Task: estimate the DFT (PBE) result for Nb2Ta2CN3 (No. 35).
Answer: enthalpy of formation -0.96 eV per atom

Task: estimate the PET-OMat-S (machine-learned potential) result for ZnNa6S4 (No. 186).
Answer: enthalpy of formation -1.06 eV per atom

Q: What does SevenNet-l3i5 (machine-learned potential) give for AlB2-type Al2Th?
A: The enthalpy of formation is -0.47 eV per atom.
Experiment gives it a formation enthalpy of -140 kJ/mol (298 K, direct synthesis calorimetry).

Q: What does DFT (PBE) give for Al3PAsSb (No. 44)?
A: The enthalpy of formation is -0.38 eV per atom.

Task: estimate the DFT (PBE) result for HfV2Si (No. 225) (remark: doubtful: it includes the strain energy of another functional's geometry).
Answer: enthalpy of formation -0.10 eV per atom

Q: What does PET-MAD-S 1.6 (machine-learned potential) give for ordered Ga0.5Al0.5P (No. 160)?
A: The enthalpy of formation is -0.63 eV per atom.

Task: estimate the PET-OMat-S (machine-learned potential) result for ordered ZnSn0.5Ge0.5N2 (No. 7).
Answer: enthalpy of formation -0.11 eV per atom

Q: What does SevenNet-0 (machine-learned potential) give for LiNbO3-type LiOsO3 (R3c)?
A: The enthalpy of formation is -1.36 eV per atom.

Task: estimate the DFT-LDA result for PdNi2Cs2Se4 (No. 12) (remark: doubtful: it includes the strain energy of another functional's geometry).
Answer: enthalpy of formation -0.66 eV per atom

Q: What does DFT (PBEsol) give for BVS4 (I-4)?
A: The enthalpy of formation is -0.43 eV per atom.

Q: What does r2SCAN+rVV10 give for InAl2B3Sb6 (No. 8) (remark: doubtful: it includes the strain energy of another functional's geometry)?
A: The enthalpy of formation is 0.30 eV per atom.

Task: estimate the DFT (PBEsol) result for Ag3Co (No. 221).
Answer: enthalpy of formation 0.38 eV per atom

Task: estimate the DFT (PBE) result for Sc3InO6 (Pc).
Answer: enthalpy of formation -2.99 eV per atom

Q: What does revPBE give for monoclinic sodium hydroxide (remark: doubtful: it includes the strain energy of another functional's geometry)?
A: The enthalpy of formation is -1.20 eV per atom.
In experiments on NaOH (rhombic, Cmcm), the formation enthalpy is -425 kJ/mol (298 K).

Q: What does DFT (PBE) give for ordered Zr2.5Ti0.5VC2N2 (No. 10)?
A: The enthalpy of formation is -1.19 eV per atom.

Q: What does PET-MAD-S 1.6 (machine-learned potential) give for WThB4 (No. 65)?
A: The enthalpy of formation is -0.61 eV per atom.